{"compound": "cubic TaC", "method": "LDA", "B0 [GPa]": 361, "measured": "bulk modulus = 330 GPa (298 K, isothermal)"}
{"compound": "Sc₂O₂Te", "space_group": "#139", "method": "r2SCAN+rVV10", "B0 [GPa]": 101}
{"compound": "Li3BiZn2O6", "space_group": "C2/m", "method": "r²SCAN", "B0 [GPa]": 109}
{"compound": "WRe2N", "space_group": "P-6m2", "method": "r²SCAN", "B0 [GPa]": 387}
{"compound": "Ba₂Pa₂O₇", "space_group": "#227", "method": "r2SCAN+rVV10", "B0 [GPa]": 117}
{"compound": "Be₃Ta₂N₄", "space_group": "#194", "method": "r²SCAN", "B0 [GPa]": 290}
{"compound": "KCdVO₄", "space_group": "#63", "method": "r²SCAN", "B0 [GPa]": 78}
{"compound": "smithsonite (ZnCO₃)", "method": "r²SCAN", "B0 [GPa]": 136, "measured": "bulk modulus = 124 GPa (compression equation of state)"}
{"compound": "Pr₄NiSb₄", "space_group": "#215", "method": "r²SCAN", "B0 [GPa]": 64}
{"compound": "ScTi₂GeN₂", "space_group": "#166", "method": "r²SCAN", "B0 [GPa]": 191}
{"compound": "Sc₃Se₄", "space_group": "#139", "method": "r²SCAN", "B0 [GPa]": 74}
{"compound": "LiMnPd₁₄S₁₆", "space_group": "#5", "method": "r²SCAN", "B0 [GPa]": 104}
{"compound": "A15 Ta", "method": "r²SCAN", "B0 [GPa]": 207, "measured": "Ta (Im-3m): bulk modulus = 197 GPa (polycrystal, 293 K)"}
{"compound": "Li4Cu2SbAsS8", "space_group": "P1", "method": "r²SCAN", "B0 [GPa]": 42}
{"compound": "ZnBeS₂", "space_group": "#92", "method": "r2SCAN+rVV10", "B0 [GPa]": 81}
{"compound": "LaC₆N₉", "space_group": "#63", "method": "r²SCAN", "B0 [GPa]": 29}